DFT results

With OFR2, we obtain for RhAgCs2H6 (P-3m1) (remark: doubtful) a mean electron mass of 1.38 electron masses.
Calculations on Au2Ag4NaRbS4 (C2/m) with mTASK yield a calculated band gap of 3.03 eV.
As measured, NbTaHf (alloy, Im-3m) has a Debye temperature of 189 K (calorimetric, relaxation calorimetry). With PET-OMat-S (machine-learned potential), we obtain for NbTaHf (I4mm) an elastic constant C44 of 23.00 GPa, a Poisson's ratio (Hill average) of 0.382, a longitudinal speed of sound in a polycrystal of 3.734 km/s, a transverse speed of sound in a polycrystal of 1.635 km/s and an elastic Debye temperature of 203.5 K.
When CaIn2O4 (orthorhombic, Pnma) is measured, the band gap is 3.88 eV (powder, diffuse reflectance). Calculations on CaIn2O4 (Cmcm) with DSH yield a calculated smallest direct gap of 4.441 eV.